| formula | space group | case | measured | functional | remark | maximum zone-center phonon frequency (no LO-TO splitting) [cm⁻¹] |
|---|---|---|---|---|---|---|
| CuAu-type GaInP2 | - | - | GaInP2 (alloy, F-43m): highest zone-centre phonon = 372 cm⁻¹ (infrared transmission) | SevenNet-l3i5+D3(BJ) (machine-learned potential) | without LO-TO splitting | 348 |
| GaAl2N3 | P3m1, trigonal | - | - | DFT-PBEsol | without LO-TO splitting | 823 |
| α-Sn | Fd-3m | - | Sn (alpha-Sn, diamond structure, Fd-3m): highest zone-centre phonon = 197 cm⁻¹ (film, Raman spectroscopy) | DFT (r2SCAN) | without LO-TO splitting | 189 |
| Al4AsSb3 | R3m | - | - | PET-OMat-S+D3(BJ) (machine-learned potential) | without LO-TO splitting | 363 |
| InGaAlN3 | Imm2 | - | - | MACE-MPA-0 (machine-learned potential) | without LO-TO splitting | 579 |
| WZ InP | - | +2% strain applied along the [0001] axis | unstrained InP (zinc blende (B3), F-43m): highest zone-centre phonon = 306.9 cm⁻¹ (confocal micro-Raman) | r²SCAN+D4 | without LO-TO splitting | 327 |
| Y2GeHfO7 | Cm, monoclinic | - | - | DFT (r2SCAN) | without LO-TO splitting | 902 |
| Sn2GeSe6 | P-31m, trigonal | external pressure of 3 GPa | - | SevenNet-0+D3(BJ) (machine-learned potential) | without LO-TO splitting | 220 |
| stishovite (SiO2) | P42/mnm, tetragonal | -2.4% strain applied along the [110] axis | unstrained SiO2 (rutile (stishovite), P42/mnm): highest zone-centre phonon = 967 cm⁻¹ (Raman scattering) | DFT-PBEsol | without LO-TO splitting | 959 |
| CrKAs2O7 | C2, monoclinic | - | - | SevenNet-0 (machine-learned potential) | without LO-TO splitting | 802 |
| MoMgSr2O6 | I4/m, tetragonal | - | - | DFT-PBEsol | without LO-TO splitting | 807 |
| tetragonal ZrO2 | - | +2.4% isotropic strain within the (001) plane | unstrained ZrO2 (tetragonal, P42/nmc): highest zone-centre phonon = 648 cm⁻¹ (powder, Raman spectroscopy) | DFT-PBE | without LO-TO splitting | 600 |